First-principles data

## rhombohedral Al2O3 (alumina) (R3m, no. 160), neutral oxygen vacancy (site 1 of 3), 35-atom cell
r²SCAN+D3(BJ) results
calculated widest gap near the Fermi level: 3.947 eV
calculated gap between filled and empty levels: 3.947 eV
experiment: undoped Al2O3 (R-3c): band gap = 8.8 eV

## trigonal Mo2SSe3 (P3m1, no. 156), arsenic substitutional on sulfur, 1 in 4
SCAN results
calculated widest gap near the Fermi level: 0.393 eV
calculated gap between filled and empty levels: 0.000 eV